First-principles data

crystal, symmetry, system, theory, remark, result, lab value
Mn5Pt, Cmmm, applied [001]–[100] shear of +1.12%, DFT-r2SCAN, -, electronic density of states near the Fermi level (within about 0.4 eV) 0.795 states/eV per atom; maximum site-projected spin moment 3.273 μB, -
Pd7Ni, Fm-3m, spins ferromagnetic, DFT-r2SCAN, doubtful, total magnetic moment per atom 0.4 μB per atom, -
LaFeIrSi2, I-4m2, -, MS-PBEl, -, electronic density of states near the Fermi level (within about 0.2 eV) 0.492 states/eV per atom, -
Na3VTe4, R3m, -, BEEF-vdW, -, volume per atom 31 Å3/atom, -
BiWN3, R3c, -, DFT-HSE06, -, calculated electronic band gap 1.9 eV, -
Sr2AgO2Cl, R-3m, -, DFT-PBEsol, -, frequency of the lowest Γ-point optical mode (negative values denote imaginary frequencies) 54.35 cm⁻¹; average high-frequency dielectric constant 3.800; strong-absorption edge at α = 10 × 10⁴ cm⁻¹ 3.244 eV; optical reflectivity at a wavelength of 589 nm 13.58 %; n(589 nm) 2.167; k (589 nm) 0.000, -
Zr6FeCd5, Immm, under 6 GPa, r2SCAN+SOC, -, volume per atom 20 Å3/atom, -
Pb2MgSe3, Immm, (001) in-plane biaxial strain of +3%, DFT-HSE06, doubtful, m_e* 0.21 mₑ, -
Al5N3As2, R3m, -, DFT-PBEsol, doubtful: this method may have relaxed the cell to another structure than the given one, volume per atom 14 Å3/atom, -
Zr4FeN2, Cmcm, FM, DFT-HSE06, -, calculated electronic band gap 0.0 eV, -
Sr4As2ClBr, P-1, at 1.5 GPa, DFT-HSE06, -, lattice parameter a 8.773 Å; b-axis lattice constant 8.842 Å; cell parameter along the c axis 8.844 Å; calculated density 4.180 g/cc; mean nearest-neighbour distance 3.050 Å; shortest Br–X distance (X in the first shell) 3.150 Å, -
C7H3ClN2O2, P-1, under 1.5 GPa, r2SCAN+D3(BJ)-ATM, -, volume per atom 11 Å3/atom, "C7H3ClN2O2 (P-1) at ambient pressure: volume 12.91 Å³/atom (294 K, diffraction)"
GeSi12C, R3m, -, DFT-r2SCAN, -, lattice parameter a 3.764 Å; cell parameter along the c axis 64.74 Å; calculated density 2.644 g/cc; mean nearest-neighbour distance 2.261 Å; shortest Si–X distance (X in the first shell) 1.911 Å; d_max from Si to its first coordination shell 2.394 Å, -
Cs2K2CdAsP, R-3m, ordered R-3m structure with 100% unlike-atom pairs, MS1, doubtful: it includes the strain energy of another functional's geometry, total-energy difference E − E(ordered R3m) -0.096 meV/atom, -
Nb3Cr, P4/mmm, -, RPA@r2SCAN, -, relative energy vs. the C2/m polymorph -17.55 meV/atom, -
Ag2HfSO6, Fm-3m, under 5 GPa, DFT-PBEsol, -, calculated electronic band gap 2.0 eV, -
P2-type sodium cobalt oxide, -, -, DFT-HSE06, -, volume per atom 9 Å3/atom, -
CuSnSb2, I-42d, at 3 GPa, DFT-HSE06, -, calculated electronic band gap 0.0 eV, -
tricalcium tungstate, P21/c, under 1.5 GPa, DFT-HSE06, -, calculated electronic band gap 4.7 eV, "Ca3WO6 (P21/c) at ambient pressure: band gap 3.6 eV (powder, diffuse reflectance)"
NaTlGeF6, F-43m, -, DFT-PBEsol, -, ΔE_f -2.5 eV/atom, -
Mo3Cr2, P4/mmm, -, PET-OMat-S (machine-learned potential), -, stiffness matrix element C44 85.02 GPa; ν_H 0.308; polycrystalline longitudinal elastic wave velocity v_l 6.377 km s⁻¹; transverse sound velocity v_t of the polycrystalline aggregate 3.361 km s⁻¹; Debye temperature derived from elastic moduli 462.5 K, -
Y3AuZn2Al3, P-62m, -, DFT-PBEsol, -, ΔE_f -0.6 eV/atom, -
CoSnBi, R-3m, -, r2SCAN+D3(BJ), -, ΔE_f 0.2 eV/atom, -
Mn5Al6, Immm, -, DFT-HSE06, -, electronic density of states near the Fermi level (within about 0.4 eV) 0.283 states/eV per atom; spin polarization near the Fermi level -35.91 %; maximum site-projected spin moment 3.942 μB, -
NaAu3HfTe4, P-43m, +2.4% biaxial strain in the (001) plane, DFT-r2SCAN, -, m_e* 0.13 mₑ, -
Heusler MnFe2Si, -, "(001) biaxial strain, ε_∥ = +3%, ε_⊥ = 0", DFT (LDA), -, total magnetic moment per atom 0.8 μB per atom, "unstrained MnFe2Si (Fm-3m): saturation moment per atom 0.55 μB (polycrystal, 3 K, vibrating sample magnetometry)"
thortveitite-type Sc2Ge2O7, C2/m, at 12 GPa, DFT-PBEsol, -, calculated minimum direct energy gap 4.617 eV, -
BaSi7P10, P1, (001) in-plane biaxial strain of +1.6%, DFT-PBEsol, -, volume per atom 21 Å3/atom, -
MgB2GeO6, R-3, applied [1-100]–[0001] shear of +4.5%, DFT (LDA), -, hole effective mass (harmonic mean over directions) 1.540 mₑ; E(ε) − E(0) 4.347 meV/atom; shear stress component 3.607 GPa, -
CaIn2I4, C2/m, -, DFT (LDA), -, compression modulus 18 GPa, -
MgCdCl2, C2/m, -, rVV10, -, ΔE_f -1.4 eV/atom, -
PoSbBr, P3m1, -, r2SCAN+D3(BJ), -, calculated density 6.733 g/cc; mean nearest-neighbour distance 3.053 Å; lattice parameter a 4.251 Å; cell parameter along the c axis 6.472 Å; mean distance between the antimony site and the 6 closest atoms 3.066 Å, -